{"formula": "cubic Li3Bi", "sg": "Fm-3m", "xc": "GGA-PBEsol", "bulk modulus [GPa]": 30}
{"formula": "ordered Rb0.25Li0.75I", "sg": "Pm-3m", "xc": "PET-OMAD-S (machine-learned potential)", "bulk modulus [GPa]": 18}
{"formula": "LuRbTe2", "sg": "R-3m", "xc": "GGA-PBEsol", "bulk modulus [GPa]": 31}
{"formula": "NiSc", "sg": "Pm-3m", "xc": "PET-OMAD-S (machine-learned potential)", "bulk modulus [GPa]": 111}
{"formula": "AlCo", "sg": "R-3m", "experimental value": "AlCo (CsCl type, Pm-3m): bulk modulus 162 GPa", "xc": "GGA-PBEsol", "bulk modulus [GPa]": 195}
{"formula": "Ru4TiSc3", "sg": "Im-3m", "xc": "GGA-PBEsol", "bulk modulus [GPa]": 175}
{"formula": "B1 RbCl", "case": "at 0.5 GPa", "experimental value": "RbCl (rocksalt, Fm-3m) at ambient pressure: bulk modulus 15.55 GPa (298 K, isothermal, from compiled elastic constants)", "xc": "PET-OMAD-S (machine-learned potential)", "bulk modulus [GPa]": 18}
{"formula": "CuIr3", "sg": "P-6m2", "xc": "r²SCAN", "bulk modulus [GPa]": 306}
{"formula": "Y2ScGaN4", "sg": "R-3m", "xc": "PET-OMAD-S (machine-learned potential)", "bulk modulus [GPa]": 180}
{"formula": "HfTiCO", "sg": "P4/mmm", "xc": "r²SCAN", "bulk modulus [GPa]": 251}
{"formula": "rock-salt HfC", "experimental value": "bulk modulus 243 GPa (rock salt, single crystal, from measured single-crystal elastic constants)", "xc": "PET-MAD-S 1.6 (machine-learned potential)", "bulk modulus [GPa]": 220}
{"formula": "Sc2AlIn5", "sg": "I4/mmm", "xc": "PET-OMAD-S (machine-learned potential)", "bulk modulus [GPa]": 73}
{"formula": "MgGeSe3", "sg": "R-3", "xc": "GGA-PBEsol", "bulk modulus [GPa]": 62}
{"formula": "anatase-type SnO2", "experimental value": "SnO2 (cassiterite, P42/mnm): bulk modulus 200 GPa (isothermal)", "xc": "GGA-PBEsol", "bulk modulus [GPa]": 152}
{"formula": "B1 KF", "experimental value": "bulk modulus 30.7 GPa (298 K, compressibility)", "xc": "GGA-PBEsol", "bulk modulus [GPa]": 34}
{"formula": "L21 GaPd2Sc", "xc": "GGA-PBEsol", "bulk modulus [GPa]": 146}
{"formula": "delafossite InAgO2", "case": "+1% biaxial strain in the (0001) plane", "xc": "GGA-PBEsol", "bulk modulus [GPa]": 119}
{"formula": "Mg2H3F", "sg": "Imma", "xc": "GGA-PBEsol", "bulk modulus [GPa]": 60}
{"formula": "AgRh3", "sg": "P4/mmm", "xc": "r²SCAN", "bulk modulus [GPa]": 206}
{"formula": "NbSiC2", "sg": "P-4m2", "xc": "MACE-MPA-0 (machine-learned potential)", "bulk modulus [GPa]": 144}
{"formula": "CaLi2GeO4", "sg": "I-42m", "case": "+4.5% biaxial strain in the (001) plane", "xc": "GGA-PBEsol", "bulk modulus [GPa]": 73}
{"formula": "rock-salt PbSe", "case": "at 6 GPa", "experimental value": "PbSe (rock salt, Fm-3m): bulk modulus 47.9 GPa (298 K, high-pressure neutron powder diffraction)", "xc": "PET-OMAD-S (machine-learned potential)", "bulk modulus [GPa]": 77}
{"formula": "ordered Ta0.5Nb0.5C", "sg": "P4/mmm", "xc": "r²SCAN", "bulk modulus [GPa]": 326}
{"formula": "TaHf3C4", "sg": "Pm-3m", "xc": "PET-OMAD-S (machine-learned potential)", "bulk modulus [GPa]": 254}
{"formula": "cubic ZnSe", "experimental value": "bulk modulus 64.7 GPa (zincblende, low-temperature limit)", "xc": "DFT-LDA", "bulk modulus [GPa]": 72}
{"formula": "BeZnSe2", "sg": "R3m", "case": "+1% biaxial strain in the (0001) plane", "xc": "GGA-PBEsol", "bulk modulus [GPa]": 67}
{"formula": "HfTi2CN2", "sg": "I4/mmm", "xc": "PET-OMat-S (machine-learned potential)", "bulk modulus [GPa]": 253}
{"formula": "L10 AuPd", "xc": "PET-OMAD-S (machine-learned potential)", "bulk modulus [GPa]": 177}
{"formula": "B2 CsCl", "experimental value": "bulk modulus 18.09 GPa (CsCl type, single crystal, 298 K, adiabatic, ultrasonic pulse)", "xc": "GGA-PBE", "bulk modulus [GPa]": 14}
{"formula": "diamond (C)", "experimental value": "bulk modulus 442 GPa (diamond)", "xc": "GGA-PBE", "bulk modulus [GPa]": 434}
{"formula": "Hf2CuAl", "sg": "Fm-3m", "xc": "GGA-PBEsol", "bulk modulus [GPa]": 130}
{"formula": "Tl3Ca", "sg": "Pm-3m", "xc": "GGA-PBEsol", "bulk modulus [GPa]": 39}